InTi4SiN2 (P-6m2) by PBEsol+DMFT => maximum PM-phase persistent d-shell moment 0.106 μ_B, maximum instantaneous local moment of a d shell 1.561 μ_B, mass enhancement m*/m 1.181
SnHfGe2O8 (Cmmm) by DFT (LDA) => computed E_g 2.0 eV
LiNbO3-type ZnGeO3 (R3c), +2% [11-20] uniaxial strain, lateral dimensions fixed by DFT-r2SCAN (remark: without LO-TO splitting) => maximum zone-center phonon frequency (no LO-TO splitting) 726 cm^-1
V2Al3 (C2/m) by DFT-PBEsol (remark: without LO-TO splitting) => maximum zone-center phonon frequency (no LO-TO splitting) 370 cm^-1
γ-Nb4N3 (I4/mmm) by AM05 => density of states within about 0.2 eV of the Fermi energy 0.398 states/eV per atom
Mo2Ga (I4/mmm) by DFT-r2SCAN => resistivity ρ at 300 K 59 μΩ-cm
B3 MgTe, ε_[001] = +1%, uniaxial by evGW@r2SCAN => computed E_g 4.4 eV [measured: unstrained MgTe (F-43m): band gap 3.6 eV]
AlBP2 (P-4m2) by PBEsol on HSE06 bands + spin-orbit coupling (remark: doubtful) => p-type carrier mobility at 300 K (orientational average) 466.4 cm2/V·s, hole mobility μ_h along [001] at 300 K 452.7 cm2/V·s
gallium tantalum oxide (GaTaO4) (C2/m), at the lattice parameters of InTaO4 by DFT-HSE06 => computed lowest direct bandgap 5.456 eV
CaY2SnN (P4/mmm) by DFT (LDA) => ΔH_f -1.3 eV/atom
intermetallic IrAg2CuAl4 (P3m1) by PET-MAD-S 1.6 (machine-learned potential) => mean atomic volume 16 Å^3/atom
Zr2AgIn (Pmm2) by DFT (LDA) => mean atomic volume 20 Å^3/atom
Y2VAu3 (R-3m) by rMS-RPBEl => density of states within about 0.2 eV of the Fermi energy 0.938 states/eV per atom, spin polarisation of the electronic states near the Fermi level 12.53 %, highest spin moment of any atom 2.545 μ_B
Nb6Pt3CuNi2 (C2/m) by vdW-DF2 => ΔH_f -0.4 eV/atom
LiBC (P-6m2) by DFT-PBEsol => ΔH_f -0.4 eV/atom
intermetallic SrPt2Zn3 (P6/mmm) by DFT-HSE06 => softest optical mode frequency at q = 0 (negative if unstable) 79.98 cm^-1
Be3Cu5S6Se2 (P3m1) by MACE-MPA-0 (machine-learned potential) => ΔH_f -0.5 eV/atom
cesium barium cadmium oxide (Cs2BaCd2O4) (C2/m) by DFT-r2SCAN => softest optical mode frequency at q = 0 (negative if unstable) 44.02 cm^-1
lanthanum silicide (La2Si3) (Imm2) by DFT-HSE06 => density of states within about 0.2 eV of the Fermi energy 0.280 states/eV per atom
Sc2GaN3 (P-3m1), +1% biaxial strain in the (0001) plane by PBEsol on HSE06 bands + spin-orbit coupling => one-third of the trace of the electron mobility tensor at 300 K 333.6 cm2/V·s, electron mobility at 300 K averaged over directions in the strained plane 337.2 cm2/V·s, cross-plane electron mobility (normal to the strained plane, 300 K) 326.5 cm2/V·s, p-type carrier mobility at 300 K (orientational average) 191.5 cm2/V·s, μ_p (∥ strained plane, avg., 300 K) 75.00 cm2/V·s, component of the hole mobility tensor normal to the strained plane at 300 K 424.6 cm2/V·s
ordered La3Tl2Al0.5Ga0.5 (C2/m) by HSE03 => computed E_g 0.0 eV
MnGa4 (Im-3m), +1% biaxial strain in the (111) plane by DFT-PBEsol => mean atomic volume 17 Å^3/atom
Li2CdSnS4 (I-42m) by DFT-PBEsol => incompressibility 41 GPa
Nb2TiSiC4 (P3m1), +1.6% uniaxial strain along [11-20] by r2SCAN+SOC => mean atomic volume 13 Å^3/atom
ordered Cd0.5Hg0.25Zn0.25S (Amm2) by PET-OMAD-S (machine-learned potential) => softest optical mode frequency at q = 0 (negative if unstable) 27.14 cm^-1, orientation-averaged phonon thermal conductivity at 300 K 2.374 W/mK, isotropic average of the lattice thermal conductivity tensor at 300 K in the absence of isotopic disorder 2.428 W/mK
intermetallic Ir2NiCuAl4 (Cmmm) by DFT-PBEsol (remark: without LO-TO splitting) => maximum zone-center phonon frequency (no LO-TO splitting) 419 cm^-1
intermetallic RhPd3 (I4/mmm), at the lattice parameters of RhCu3 by DFT-r2SCAN => density of states within about 0.2 eV of the Fermi energy 1.507 states/eV per atom, average band velocity magnitude at E_F 3.229 10⁵ m/s, direction-averaged resistivity scaling figure of merit (ρ_0λ) 4.612 10⁻¹⁶ Ω m², resistivity–mean free path product in the basal plane 4.284 10⁻¹⁶ Ω m², bulk resistivity × MFP, c direction 5.448 10⁻¹⁶ Ω m²
ordered Mg0.25Cd0.75 (Pm-3m) by vdW-DF-cx => mean atomic volume 20 Å^3/atom [measured: Mg0.25Cd0.75 (P63/mmc): volume 21.22 Å³/atom (diffraction)]
ordered Hf0.25Zr0.75O2 (I-42m) by MS0 => computed E_g 4.8 eV
β-SrGeP2O8 by AM05 => computed E_g 4.6 eV
Cs2K2Na3LiTe4 (Fmm2) by DFT-r2SCAN => mean atomic volume 37 Å^3/atom
HfSe2IBr (C2) by r2SCAN+D3(BJ) => mean atomic volume 30 Å^3/atom